{"formula": "wurtzite GaSb", "sg": "P63mc", "xc": "PET-OMAD-S (machine-learned potential)", "second-order elastic constant C44 [GPa]": 22.66, "isotropic Poisson ratio (VRH)": 0.266, "Vickers hardness (empirical model) [GPa]": 3.985, "polycrystalline longitudinal elastic wave velocity v_l [km s⁻¹]": 3.854, "polycrystalline transverse sound velocity [km s⁻¹]": 2.175, "Debye temperature Θ_D from the average sound velocity [K]": 235.8, "measured": "GaSb (F-43m): Poisson's ratio 0.248 (isotropic average of measured elastic constants), Knoop hardness 448 kgf/mm², or 4.39 GPa (single crystal), longitudinal speed of sound 4.3 km/s, transverse speed of sound 2.52 km/s; GaSb (sphalerite, F-43m): Debye temperature 265.5 K (from elastic constants, from elastic moduli, at 0 K)"}
{"formula": "B2 ZrRu", "case": "biaxial ε_∥ = +3%, (001) plane", "xc": "DFT-PBEsol", "room-temperature resistivity [micro-ohm cm]": 8}
{"formula": "Al4AsP3", "sg": "P-43m", "xc": "DFT-PBE", "calculated E_gap [eV]": 1.3}
{"formula": "Ru2Ti3", "sg": "No. 139", "xc": "MACE-MPA-0 (machine-learned potential)", "E_form [eV per atom]": -0.6}